Simulation summary

Within DFT (PBEsol), LiAsF6 (space group Fm-3m) is found to have a volume of 14 Å³/atom.
SbNbO₄ (space group I4₁/a) was studied in DFT (PBEsol), where its volume equals 12 Å³/atom. Experiment gives SbNbO4 (Pna21) a volume of 13.47 Å³/atom (diffraction).
MgZnO₂ (magnesium zinc oxide) (space group P3m1) (1 + 1 superlattice) was studied in r2SCAN meta-GGA, where its volume equals 12 Å³/atom.
BaCaF₂ (barium calcium fluoride) (space group C2/m) was studied in r2SCAN0, where its volume equals 26 Å³/atom.
intermetallic Ru₂NiAl₃ (space group P4/mmm) was studied in DFT-LDA, where its volume equals 12 Å³/atom.
Ta₂O₅ (tantalum oxide) (space group Pmmn) was studied in rVV10 (remark: doubtful), where its volume equals 14 Å³/atom. When Ta2O5 (Pmmm) is measured, the volume is 12.73 Å³/atom (diffraction).
SiSe₂ (space group Pa3̄) was studied in HSE06+D3(BJ), where its volume equals 18 Å³/atom. As measured, SiSe2 (Ibam) has a volume of 28.28 Å³/atom (diffraction).
Within r2SCAN+D3(BJ), GaSF (space group R3m) (at 2 GPa) is found to have a volume of 18 Å³/atom.
full-Heusler TiFe2Ge (space group Fm-3m) was studied in DFT (PBEsol), where its volume equals 12 Å³/atom.
intermetallic TaHf₂W₃ (space group P4/mmm) was studied in DFT (PBEsol), where its volume equals 17 Å³/atom.
intermetallic Nb₂VMn₃ (space group P4/mmm) (+1% biaxial strain in the (110) plane) was studied in SOGGA, where its volume equals 13 Å³/atom.
Within DFT-LDA, MoSe₃ (molybdenum selenide) (space group P6₃22) is found to have a volume of 22 Å³/atom.
intermetallic TaRu₂ (space group P6₃/mmc) was studied in optPBE-vdW, where its volume equals 15 Å³/atom.
Within HSE06 hybrid DFT, PtPdSi₄ (platinum palladium silicide) (space group P4/mmm) is found to have a volume of 16 Å³/atom.
La2PtTe (space group R-3m) was studied in HSE06 hybrid DFT, where its volume equals 31 Å³/atom.
Within PET-OMat-S (machine-learned potential), intermetallic Y₆Zn₃AlGa₂ (space group Immm) (+2.4% uniaxial strain along [001]) is found to have a volume of 23 Å³/atom.